With MACE-MPA-0 (machine-learned potential), we obtain for ordered TiPtGe0.5Si0.5 (Pmn2_1) (+0.5% uniaxial deformation along [010]) an E_strain of 0.181 meV per atom and a σ (uniaxial, tension positive) of 0.752 GPa.
With DFT-PBEsol, we obtain for GeS2 (Pa-3) an electronic density of states near the Fermi level (within about 0.4 eV) of 0.411 states/eV per atom.
With HSE06@PBE, we obtain for LaLuAl2O6 (I-42m) a calculated minimum direct band gap of 5.644 eV.
Calculations on ordered W0.75Mo0.25S2 (Imm2) with GFN1-xTB (tight binding) yield a hole effective mass (harmonic mean over directions) of 1.014 m_0.
With DFT (LDA), we obtain for PdNi3SiGe3 (Pm) (+3.6% uniaxial deformation along [100]) a unit-cell edge length a of 5.522 Å, a b-axis lattice constant of 3.330 Å, a c of 5.782 Å, a mass per unit volume of 8.254 g/cm3, a mean nearest-neighbour (NN) spacing of 2.336 Å and a shortest Ni–neighbor distance in the first coordination shell of 2.277 Å.
Calculations on a free-standing 2D crystal of NiPO3 (in the unit cell of TiPO3) with DFT-PBEsol yield a CBM depth below vacuum of 6.25 eV.
Experimentally, unstrained GeO2 (P42/mnm) has an electronic permittivity of 4.4 (along c). Experimentally, unstrained GeO2 (crystalline, 6-coordinated Ge, P42/mnm) has a refractive index of 2.016 (at 589 nm, mean over crystal directions if anisotropic). Calculations on rutile GeO2 (P42/mnm) (-3% biaxial strain in the (001) plane) with DFT-PBE yield a lowest optical phonon frequency at Γ (imaginary shown as negative) of 147.3 cm^-1, a mean electronic dielectric constant ε∞ of 4.435 and a zero-frequency electronic refractive index (directional average) of 2.106.
Calculations on AlNbO4 (P2/c) with DFT (r2SCAN) yield a calculated minimum direct band gap of 3.898 eV.